Simulation summary

compound	space group	system	method	remark	result	experimental value
Ge1 Si5	#10	pressurized to 1 GPa	DFT (PBEsol)	-	volume 20.2 Å³ per atom	-
Li1 Mg6 Mn1 O8	#123	biaxial ε∥ = +2%, (100) plane	DFT (PBEsol)	-	volume 9.5 Å³ per atom	-
P6 Pb1 Sn2 Zn3	#115	biaxial ε∥ = -3.6%, (100) plane	SevenNet-l3i5 (machine-learned potential)	-	strain energy 21.93 meV per atom; avg. in-plane stress (+ = tension) -4.098 GPa	-
Hg2 Se1 Te6 Zn5	#44	-	optB88-vdW	doubtful: the gap is so narrow that the bands may be crossed or inverted	calculated minimum direct band gap 0.099 eV	-
Co1 F3	#221	-	DFT (PBEsol)	doubtful: it includes the strain energy of another functional's geometry	relative total energy (R-3c phase taken as zero) 22.15 meV per atom	-
C5 Ta3 Ti2	#12	+1.5% uniaxial deformation along [010]	DFT (r2SCAN)	-	lattice parameter a 9.848 angstrom; b-axis lattice constant 4.490 angstrom; length of lattice vector c 6.964 angstrom; theoretical density 10.65 g cm⁻³; mean nearest-neighbor separation 2.181 angstrom; shortest bond length from Ta to its first coordination sphere 2.186 angstrom	-
Ag3 Bi1 Ca3 P2	#174	-	DFT (PBE)	-	theoretical density 5.887 g cm⁻³; mean nearest-neighbor separation 2.838 angstrom; lattice parameter a 7.317 angstrom; length of lattice vector c 4.349 angstrom; average nearest-neighbor distance at the 9-coordinate Bi site 3.108 angstrom	-
Ag1 Co1 Ni1	#156	-	vdW-DF-cx	doubtful	volume 12.9 Å³ per atom	-
ordered AlSe0.5S0.5	#187	P-6m2 atomic arrangement with 33% mixed pairs	HSE06@PBE	-	calculated band gap 2.03 eV	-
ordered W0.5Mo0.5Si2	#12	biaxial ε∥ = +1%, (001) plane	DFT (PBEsol)	-	D(E) averaged from about 0.2 eV below to about 0.2 eV above EF 0.091 states/eV per atom; strain energy 4.123 meV per atom; avg. in-plane stress (+ = tension) 5.145 GPa	-
ordered Ga0.5Al0.5Sb	#115	-	DFT (PBEsol)	-	theoretical density 4.897 g cm⁻³; mean nearest-neighbor separation 2.654 angstrom; lattice parameter a 4.343 angstrom; length of lattice vector c 6.115 angstrom; min. NN distance for Ga 2.652 angstrom	-
Ba2SnTiO6	P4/mmm	-0.5% biaxial strain in the (110) plane	DFT (PBEsol)	-	calculated band gap 1.88 eV	-
Mg4GeSiO8	P3m1	+2.25% biaxial strain in the (10-10) plane	rigid-ion Morse (force field)	-	strain energy 7.261 meV per atom; avg. in-plane stress (+ = tension) 4.575 GPa	-
Pt1 Si1	#186	-	DFT (PBEsol)	-	calculated band gap 0.00 eV	Pt1 Si1 (B31, Pnma): band gap 0 eV (a metal, no gap)
Cd1 Ga4 Mg1 O8	#216	biaxial ε∥ = -2%, (001) plane	DFT (PBE)	-	ε(0) 11.2	-
TiO2(B)	C2/m	-	GW (G₀W₀@PBE)	-	calculated band gap 4.41 eV	band gap 3.0 eV (TiO2 (B), n-type)
Ba1 O6 Sr1 Ti2	#123	shear strain of +6.75% between the [110] and [001] directions	HSEsol	-	calculated minimum direct band gap 2.922 eV	Ba1 O6 Sr1 Ti2 (alloy, Pm-3m): smallest direct gap 3.96 eV (film, optical transmittance)
LiYAgP2	Pmmm	-2% uniaxial strain along [010]	vdW-DF-cx	-	D(E) averaged from about 0.2 eV below to about 0.2 eV above EF 0.458 states/eV per atom; strain energy 2.019 meV per atom; uniaxial stress (tension positive) -1.944 GPa	-
tetragonal YOCl	P4/nmm	-1.5% biaxial strain in the (001) plane	DFT (PBEsol)	-	volume 16.2 Å³ per atom	unstrained YOCl (P4/nmm): volume 16.75 Å³/atom (diffraction)
wurtzite AlP	P63mc	-	DFT (PBEsol)	-	volume 20.4 Å³ per atom	-
As1 B1 O3 Sr3	#194	-	r²SCAN+D3(BJ)-ATM	-	electron effective mass m* 0.28 mₑ	-
Cr2 F5	#15	-0.75% uniaxial deformation along [010]	revPBE	-	volume 13.3 Å³ per atom	unstrained Cr2 F5 (C2/c): volume 12.87 Å³/atom (diffraction)
ZrTi2N3	P-3m1	P3m1 order with 17% unlike pairs	DFT (r2SCAN)	doubtful: it includes the strain energy of another functional's geometry	relative energy vs. the P-3m1 ordering with 33% heteroatomic pairs 1.380 meV per atom	-
Al1 Ga1 In2 S6	#146	-	SevenNet-0 (machine-learned potential)	-	G_VRH 15.46 GPa; E_Hill 43.21 GPa; elastic constant C11 113.4 GPa; elastic constant C12 72.85 GPa; elastic constant C13 43.24 GPa; elastic constant C33 95.65 GPa	-
Bi1 S2 Tl1	#166	pressurized to 2 GPa	DFT (PBE)	-	calculated band gap 0.29 eV	Bi1 S2 Tl1 (R-3m) at ambient pressure: band gap 0.4 eV
Co1 Ge1 Pd1 Si1	#4	-	PET-OMat-S (machine-learned potential)	-	volume 13.8 Å³ per atom	-
Al1 In1 N4 Sc2	#8	pressurized to 10 GPa	r²SCAN+D3(BJ)	-	calculated minimum direct band gap 1.947 eV	-
O6 Sr1 Ti3	#155	-	DFT (PBEsol)	-	net magnetic moment μ 0.20 μB per atom	-
ordered Hf0.5Zr0.5N	#164	-	DFT (LDA)	-	E_form -2.16 eV per atom	-
Al4 Fe1 Hg1 Se8	#216	biaxial ε∥ = +1.5%, (001) plane	PET-OMat-S+D3(BJ) (machine-learned potential)	-	strain energy 2.013 meV per atom; avg. in-plane stress (+ = tension) 0.967 GPa	-
Al1 La2 O6 Y1	#148	-	DFT (PBE)	-	volume 13.3 Å³ per atom	-
Nb1 O4 Sc1	#115	-	GW (G₀W₀@PBE)	-	calculated minimum direct band gap 3.216 eV	Nb1 O4 Sc1 (P2/c): optical gap 4.8 eV (from a fit with excitons, not a Tauc plot, at room temperature, by diffuse reflectance, on a powder)